DFT results

At the PBE+D3 level, MgCu2-type ZrV2 shows a net magnetization of 0.00 Bohr magnetons per atom.
At the OFR2 level, Heusler Co2FeGa shows an a of 5.644 Å. Measurements on it find a = 5.751 Å (powder X-ray diffraction).
According to HSEsol, BiPS4 (Ibca, no. 73) has an E_f of -0.35 eV atom⁻¹.
According to PBE0, spinel ZnGa2O4 (Fd-3m, no. 227) has a compression modulus of 197 GPa. Experimentally, it has a bulk modulus of 233 GPa (spinel).
At the HSEsol level, Ca3Al2Si3O12 (Ia-3d, no. 230) shows an a of 11.764 Å. Experiment gives it a = 11.851 Å (grossular, synthetic end member).
At the r2SCANh level, zinc-blende CdSe (F-43m) shows an a of 6.125 Å. In the lab, it shows a = 6.08 Å (zincblende, 300 K).
At the HSE06 level, tetragonal Mo5Si3 (I4/mcm) shows an atomic volume of 14.0 Å³/atom. In the lab, it shows a volume of 14.17 Å³/atom (diffraction).
According to B3LYP, CsBiGeS4 (P2_1/c, no. 14) has a theoretical band gap of 3.57 eV. Experiment gives CsBiGeS4 (monoclinic) a band gap of 2.28 eV.
According to r²SCAN, tetragonal BaWO4 has a high-frequency dielectric constant of 3.26.
According to r²SCAN, In4Te3 (Pnnm) has a theoretical band gap of 0.36 eV. Measurements on In4Te3 (Pnnm) find a band gap of 0.48 eV.
According to LAK, Zr5Pb3 (P6_3/mcm, no. 193) has an a of 8.755 Å and a c-axis length of 5.963 Å. As measured, Zr5Pb3 (P63/mcm) has a = 8.529, c = 5.852 Å (diffraction).
At the r2SCAN+D4 level, trippkeite CuAs2O4 shows an a of 8.581 Å and a c-axis length of 5.530 Å. Experiment gives it a = 8.59, c = 5.57 Å (trippkeite, single crystal, X-ray diffraction).
According to BLYP, Tl3CuNb2Se12 (P2_1/c, no. 14) (remark: it relaxed far from the starting structure) has an atomic volume of 35.6 Å³/atom. Experimentally, it has a volume of 26.09 Å³/atom (175 K, diffraction).
According to r²SCAN, zircon-type YAsO4 (I4_1/amd, no. 141) has an atomic volume of 13.1 Å³/atom. Measurements on YAsO4 (I41/amd) find a volume of 12.40 Å³/atom (diffraction).
At the AM05 level, K3Ta2AsS11 (Cc, no. 9) shows an a of 14.416 Å, a b-axis lattice constant of 12.906 Å, a c-axis length of 9.566 Å and a beta of 98.43 deg.
According to vdW-DF-cx, La3Ni (Pnma, no. 62) has an atomic volume of 28.4 Å³/atom.
At the LAK level, FeSi-type PdGa shows an atomic volume of 15.6 Å³/atom. In experiments on it, the volume is 14.68 Å³/atom (295 K, diffraction).
According to vdW-DF3-opt2, CaMg2 (P6_3/mmc, no. 194) has an E_f of -0.14 eV atom⁻¹. Experiment gives it a formation enthalpy of -39.4 kJ/mol (by acid solution calorimetry).
According to HSE06, K3B6O10Br (R3m, no. 160) has a theoretical band gap of 6.64 eV.
According to vdW-DF3-opt2, Hf2Au (I4/mmm, no. 139) has an atomic volume of 20.1 Å³/atom. In the lab, Hf2Au (I4/mmm) shows a volume of 20.19 Å³/atom (diffraction).
At the BLYP level, scheelite-type CaWO4 (remark: without LO-TO splitting) shows a top zone-centre optical mode of 875 1/cm. Experiment gives it a highest zone-centre phonon of 910 cm⁻¹ (spontaneous Raman).
According to r2SCANh, MgTe2O5 (Pbcn) has an E_f of -1.59 eV atom⁻¹.
At the LDA level, Cu2Sb (P4/nmm, no. 129) shows an atomic volume of 15.3 Å³/atom. Experiment gives Cu2Sb (P4/nmm) a volume of 16.28 Å³/atom (diffraction).
At the r2SCANh level, LBO (LiB3O5) (Pna2_1, no. 33) shows an atomic volume of 8.8 Å³/atom. When it is measured, the volume is 8.90 Å³/atom (293 K, diffraction).
At the B3LYP level, Na2SiO3 (Cmc2_1, no. 36) shows a theoretical minimum vertical gap between the valence and conduction bands of 6.24 eV.
According to revPBE+D3, Ba4Ru3O10 (Cmce, no. 64) has a theoretical band gap of 0.14 eV.
According to vdW-DF-cx, DyCuGe (P6_3mc, no. 186) has an a of 4.219 Å and a c-axis length of 7.102 Å. As measured, DyCuGe (P63mc) has a = 4.231, c = 7.179 Å (polycrystal, 300 K, powder XRD).
At the PET-MAD (a learned potential that was trained on r2SCAN), at its own relaxed structure and not DFT's level, Rh2TiSn (I4/mmm, no. 139) shows an atomic volume of 15.6 Å³/atom.
According to LDA, Pt2Si (I4/mmm) has an E_f of -0.76 eV atom⁻¹. As measured, it has a formation enthalpy of -213 kJ/mol (298 K).
According to r²SCAN, alpha-Mn2O3 (Pbca, no. 61) has an a of 9.435 Å, a b-axis lattice constant of 9.433 Å and a c-axis length of 9.419 Å. As measured, it has a = 9.412, b = 9.418, c = 9.423 Å (diffraction, on the paper's own axes).
At the r²SCAN level, rhombohedral CsGeCl3 (R3m, no. 160) shows an E_f of -1.53 eV atom⁻¹.
At the r2SCANh level, PdIn (Pm-3m, no. 221) shows an E_f of -0.65 eV atom⁻¹. Measurements on PdIn (Pm-3m) find a formation enthalpy of -122.8 kJ/mol (powder, 320 K, liquid-tin solution calorimetry).